Computed values

With revPBE, we obtain for davemaoite (CaSiO$_{3}$) (space group Pm-3m) a Poisson's ratio (Hill average) of 0.201, a longitudinal speed of sound in a polycrystal of 9.770 km/s, a transverse speed of sound in a polycrystal of 5.979 km/s and an elastic Debye temperature of 923.8 K. When CaSiO3 (wollastonite, P-1) is measured, the longitudinal speed of sound is 7.48 km/s, the transverse speed of sound is 4.26 km/s and the Debye temperature is 594 K (from elastic constants). With PBEsol, we obtain for MgTiO$_{3}$ (space group Pm-3m) a Poisson's ratio (Hill average) of 0.295, a longitudinal speed of sound in a polycrystal of 9.325 km/s, a transverse speed of sound in a polycrystal of 5.024 km/s and an elastic Debye temperature of 751.0 K. In experiments on MgTiO3 (R-3), the Debye temperature is 687 K (from elastic constants, from the density and sound velocities measured by Liebermann). In experiments on MgTiO3 (ilmenite structure, R-3), the longitudinal speed of sound is 8.38 km/s (polycrystal) and the transverse speed of sound is 4.49 km/s (polycrystal).